DFT results

Ga3BP4 (R3m, #160) / SevenNet-l3i5 (machine-learned potential) / volume 18 Å³ per atom
YNi2B2C (yttrium nickel borocarbide) (I4/mmm, #139) / DFT-PBEsol / volume 11 Å³ per atom
Ta2TiCo9 (P-3m1, #164) / SevenNet-l3i5 (machine-learned potential) / volume 12 Å³ per atom
Janus SnSSe, under biaxial strain of -1.5% in the (0001) plane / DFT (LDA) / volume 23 Å³ per atom
AlN (F-43m) / DFT-r2SCAN / volume 10 Å³ per atom [experiment: AlN (P63mc): volume 10.43 Å³/atom (diffraction)]
V2AlO4 (I41/amd, #141), under biaxial strain of -0.5% in the (001) plane / SevenNet-l3i5 (machine-learned potential) / volume 11 Å³ per atom [experiment: unstrained V2AlO4 (Fd-3m): volume 9.82 Å³/atom (diffraction)]
W3MoO12 (I4mm, #107), under biaxial strain of +1% in the (001) plane / PET-OMAD-S (machine-learned potential) / volume 14 Å³ per atom
LiInO2 (R-3m) / DFT (LDA) / volume 10 Å³ per atom
SnO2 (tin dioxide) (I-42d, #122) / DFT-PBE / volume 22 Å³ per atom [experiment: SnO2 (P42/mnm): volume 11.92 Å³/atom (diffraction)]
Mg6CdFeO8 (P4/mmm, #123), under biaxial strain of +1% in the (001) plane / DFT-PBE / volume 11 Å³ per atom
BaCaMg4Sb4 (P2/m) / DFT-PBEsol / volume 30 Å³ per atom
In (indium) (I41/amd, #141) / PET-OMat-S (machine-learned potential) / volume 29 Å³ per atom [experiment: In (I4/mmm): volume 26.14 Å³/atom (diffraction)]